Simulation summary

Task: estimate the PBE result for hexagonal K₃Mo₂Cl₉ (space group #194) (remark: without LO-TO splitting).
Answer: ω_max(Γ) 340 1/cm

Q: What does GFN1-xTB (tight binding) give for TiO₂-B (under 2 GPa) (remark: without LO-TO splitting)?
A: The ω_max(Γ) is 758 1/cm.
In the lab, TiO2 (C2/m) shows a highest zone-centre phonon of 857 cm⁻¹ (nanostructure, Raman spectroscopy).

Task: estimate the PET-OMat-S (machine-learned potential) result for tetragonal CdCuO₂ (space group #123) (remark: without LO-TO splitting).
Answer: ω_max(Γ) 469 1/cm

Q: What does PET-OMat-S (machine-learned potential) give for cubic RuCu (space group #221) (same cell size and shape as NiCu) (remark: without LO-TO splitting)?
A: The ω_max(Γ) is 329 1/cm.

Task: estimate the LDA result for cubic KCdF₃ (remark: without LO-TO splitting).
Answer: ω_max(Γ) 477 1/cm

Task: estimate the r2SCAN result for Ag4OS (space group P-43m) (remark: without LO-TO splitting).
Answer: ω_max(Γ) 505 1/cm

Q: What does SevenNet-l3i5 (machine-learned potential) give for IrCo3GeSi3 (space group R3) (remark: without LO-TO splitting)?
A: The ω_max(Γ) is 401 1/cm.

Task: estimate the MACE-MPA-0 (machine-learned potential) result for cubic Mo₆CuPt (space group #200) (remark: without LO-TO splitting).
Answer: ω_max(Γ) 181 1/cm